First-principles data

Calculations on tetragonal PtRu (P4/mmm) with vdW-DF3-opt2 yield an average volume per atom of 14.4 Å³ per atom.
Experiment gives Bi2SeO5 (Aem2) a volume of 15.91 Å³/atom (293 K, diffraction). Calculations on alpha-Bi2SeO5 (Aem2) with r2SCAN+D3(BJ) yield an average volume per atom of 15.8 Å³ per atom.
Calculations on rhombohedral BiAlScLiO6 (R3) (under uniaxial strain of +3% in the [1-100] direction) with r2SCAN+SOC yield an average volume per atom of 11.1 Å³ per atom.
With PET-OMAD-S+D3(BJ) (machine-learned potential), we obtain for monoclinic HfAg2Br5Cl (Cm) an average volume per atom of 25.7 Å³ per atom.
Calculations on tetragonal Au2KP2 (I4/mmm) with r2SCAN+SOC yield an average volume per atom of 19.7 Å³ per atom.
Calculations on rhombohedral TiSrCl6 (R-3m) with DFT-PBEsol yield an average volume per atom of 34.2 Å³ per atom.
With WC, we obtain for tetragonal GeSiC2 (P-4m2) (P = 4 GPa) an average volume per atom of 10.9 Å³ per atom.
Calculations on rhombohedral InScN2 (R3m) (under uniaxial strain of -0.75% in the [0001] direction) with vdW-DF-cx yield an average volume per atom of 15.1 Å³ per atom.
With DFT-PBEsol, we obtain for trigonal Nb2LuK3O8 (P-3m1) an average volume per atom of 17.0 Å³ per atom.
Calculations on tetragonal GaInCu2Se4 (I-4) (under uniaxial strain of +1% in the [110] direction) with r2SCAN+D3(BJ)-ATM yield an average volume per atom of 23.0 Å³ per atom.
In experiments on ScSi2 (P6/mmm), the volume is 15.02 Å³/atom (diffraction). With MACE-MPA-0 (machine-learned potential), we obtain for hexagonal ScSi2 (P6/mmm) an average volume per atom of 16.9 Å³ per atom.
With PET-MAD-S 1.6 (machine-learned potential), we obtain for tetragonal HgK2SiSe4 (I-42m) (under uniaxial strain of -2.4% in the [001] direction) an average volume per atom of 27.1 Å³ per atom.
Calculations on PbGe8Si3 (P3m1) (at 1 GPa) with DFT-PBEsol yield an average volume per atom of 22.9 Å³ per atom.
Calculations on tetragonal Ni2GeS4 (I-42m) with DFT-PBEsol yield an average volume per atom of 17.7 Å³ per atom.
Calculations on Cd6ZnTe7 (R3m) with PET-OMat-S (machine-learned potential) yield an average volume per atom of 35.4 Å³ per atom.
Calculations on cubic Ni2GeO4 (Fd-3m) ((001)-plane biaxial strain: +1%) with rigid-ion Morse (force field) yield an average volume per atom of 10.2 Å³ per atom.
Calculations on tetragonal Al3Cu2 (I4/mmm) with DFT-PBEsol yield an average volume per atom of 13.8 Å³ per atom.
With DFT-r2SCAN, we obtain for monoclinic BiMg2K3O6 (C2/m) an average volume per atom of 13.6 Å³ per atom.
With DFT-r2SCAN, we obtain for orthorhombic ZnPt2Rh (Cmmm) ((001)-plane biaxial strain: -4.5%) an average volume per atom of 13.9 Å³ per atom.
Calculations on tetragonal InSnNi2 (P4/mmm) with HSE12s yield an average volume per atom of 15.1 Å³ per atom.
Calculations on orthorhombic RuSi (Cmcm) with r2SCAN-L yield an average volume per atom of 14.9 Å³ per atom.
With r2SCAN+D3(BJ), we obtain for monoclinic In2SeS (Cm) an average volume per atom of 25.4 Å³ per atom.
Calculations on cubic Ni7Mn (Fm-3m) ((001)-plane biaxial strain: -2.25%) with DFT-HSE06 yield an average volume per atom of 11.1 Å³ per atom.
Calculations on rhombohedral Hg5SSeTe3 (R3m) (under uniaxial strain of -1% in the [0001] direction) with SOGGA yield an average volume per atom of 31.0 Å³ per atom.
Calculations on tetragonal ZnRu2V (P4/mmm) (P = 8 GPa) with DFT-PBEsol yield an average volume per atom of 12.7 Å³ per atom.
Calculations on cubic Cu4PtAg (F-43m) with DFT-PBEsol yield an average volume per atom of 12.8 Å³ per atom.
Calculations on trigonal InLiTe2 (P-3m1) (P = 6 GPa) with DFT-PBEsol yield an average volume per atom of 23.1 Å³ per atom.
With HISS, we obtain for rhombohedral Si9C (R3m) an average volume per atom of 17.9 Å³ per atom.
With SevenNet-l3i5 (machine-learned potential), we obtain for tetragonal Al3Ni2Pd (P4/mmm) an average volume per atom of 12.9 Å³ per atom.
Measurements on LiO (P63/mmc) find a volume of 8.37 Å³/atom (diffraction). With PET-OMAD-S (machine-learned potential), we obtain for monoclinic LiO (C2/m) an average volume per atom of 8.8 Å³ per atom.
Calculations on hexagonal Hf3N (P6322) with DFT-HSE06 yield an average volume per atom of 17.5 Å³ per atom.
Calculations on monoclinic Zn4Li4AsP3 (Cm) with r2SCAN+D3(BJ)-ATM yield an average volume per atom of 15.1 Å³ per atom.